KBiS2 (space group R-3m), neutral Bi-on-K antisite, 28-atom cell
functional: GGA-PBE
remark: doubtful
net spin moment of the cell: 0.249 μB
largest spin moment on one atom: 0.021 μB

Al3GaAs2Sb2 (space group Pm)
functional: SCAN
remark: doubtful: it includes the strain energy of another functional's geometry
energy of formation: -0.33 eV per atom

α-tin monoxide (space group P4/nmm, tetragonal), free-standing 2D crystal, 4 layers
functional: PBE+D3(BJ)
cleavage energy: 0.58 J/m²

Ta2K3CsCl12 (space group P-4m2, tetragonal)
functional: GGA-PBE
density: 3.220 g/cm³
mean distance to the nearest neighbour: 2.678 Å
lattice constant a: 7.239 Å
lattice constant c: 10.21 Å
mean distance from Cs to its 12 nearest neighbours: 3.666 Å
mean distance from K to its 12 nearest neighbours: 3.604 Å

AuLiI4 (space group P21/c, monoclinic), free-standing 2D crystal, 1 layer
functional: r²SCAN+D3(BJ)
computed band gap: 0.99 eV

CsCl-type RuSi (space group Pm-3m)
functional: PBE+SOC
remark: doubtful
density of states within about 0.4 eV of the Fermi level: 0.152 states/eV per atom

Pb (space group Im-3m)
functional: EAM (force field)
volume: 31.1 Å³ per atom
observed: Pb (Fm-3m): volume 30.33 Å³/atom (diffraction)

NbMnB2 (space group Amm2), (010) surface, 9.6 Å film
functional: PET-OMat-S (machine-learned potential)
surface energy: 3.17 J/m²

SnZr2GeO8 (space group I-42m, tetragonal)
functional: MACE-MPA-0+D3(BJ) (machine-learned potential)
elastic constant C44: 47.62 GPa
highest zone-centre vibration of the computed cell: 712.9 cm⁻¹
Poisson's ratio (Hill average): 0.347
longitudinal speed of sound in a polycrystal: 7.083 km/s
transverse speed of sound in a polycrystal: 3.427 km/s
elastic Debye temperature: 514.2 K

potassium hexachlorotungstate(IV) (space group Fm-3m, cubic)
functional: r²SCAN
remark: doubtful
density of states within about 0.4 eV of the Fermi level: 0.754 states/eV per atom

beta-lithium phosphate (space group Pmn21, orthorhombic)
functional: PBE+U
hole mass (harmonic mean over directions): 3.211 m_e

Si3Ge (space group P-4m2)
functional: HSE06@PBE
computed band gap: 0.92 eV

BeGeAs2 (space group P3m1, trigonal)
functional: GGA-PBEsol
lowest optical phonon at the zone centre (negative if imaginary): 62.85 cm⁻¹

hexagonal germanium dioxide
functional: LAK
remark: doubtful: it includes the strain energy of another functional's geometry
energy of formation: -1.80 eV per atom
observed: formation enthalpy -132.6 kcal/mol (hexagonal)

AlGa2ScN4 (space group P2/m, monoclinic)
functional: GGA-PBE
mean electron mass: 0.28 electron masses

zinc blende cadmium selenide (space group F-43m, cubic), (110) face, 8.6 Å film
functional: SevenNet-l3i5 (machine-learned potential)
surface energy: 0.27 J/m²